First-principles data

Q: What does WC give for ordered Ta0.5Nb0.5 (Pm-3m) (P = 4 GPa)?
A: The density of states N(E) averaged over approximately EF ± 0.2 eV is 1.430 states/eV per atom and the avg. Fermi velocity vF is 5.646 10⁵ m/s.

Task: estimate the B3LYP+D3(BJ)-ATM result for cubic perovskite AlYO3.
Answer: calculated electronic band gap 4.82 eV

Q: What does GGA-PBEsol give for Ti2CoCu (P4/mmm) (remark: doubtful)?
A: The largest on-site spin moment is 0.490 μ_B.

Q: What does r²SCAN give for In3NAsSb (P3m1) ((0001) biaxial strain, ε = +1.6%)?
A: The cell volume per atom is 26.3 Å³ per atom.

Q: What does GGA-PBEsol give for ZnMg6O7 (C2/m) (remark: doubtful)?
A: The mh* (harmonic average over directions) is 1.326 mₑ.

Q: What does GGA-PBEsol give for VPbN2 (R-3m) (P = 8 GPa)?
A: The volumetric change is -4.980 %.

Q: What does PBE+D3(BJ) give for SnVS4 (P3m1)?
A: The largest on-site spin moment is 1.111 μ_B.

Task: estimate the AM05 result for ordered Ga0.5Al0.5N (P3m1) (-2% strain applied along the [1-100] axis).
Answer: mh* (harmonic average over directions) 0.569 mₑ

Experiment gives GaMn3 (cubic D0_3, Fm-3m) a saturation moment per atom of 0.133 μB (film, 300 K, on V-buffered MgO, possible atomic disorder).
Q: What does GGA-PBE give for D03 GaMn3 ((001) plane strained biaxially by +1%, remaining dimensions unchanged) (remark: not the ground state)?
A: The total magnetic moment per atom is 0.99 μ_B/atom.

Task: estimate the GGA-PBEsol result for ScVMo2 (P2/m) (-1.5% biaxial strain in the (010) plane).
Answer: lattice constant a 2.723 Å, lattice parameter b 4.367 Å, c 5.265 Å, ρ_calc 7.716 g/cm^3, average nearest-neighbor distance 2.669 Å and d_min(V–first shell) 2.651 Å

Q: What does GGA-PBEsol give for YInAl2N4 (P2/m)?
A: The ε(0) is 32.8.

When HfSiO4 (I41/amd) at ambient pressure is measured, the volume is 10.73 Å³/atom (diffraction).
Q: What does DFT-LDA give for HfSiO4 (I41md) (P = 20 GPa)?
A: The cell volume per atom is 9.3 Å³ per atom.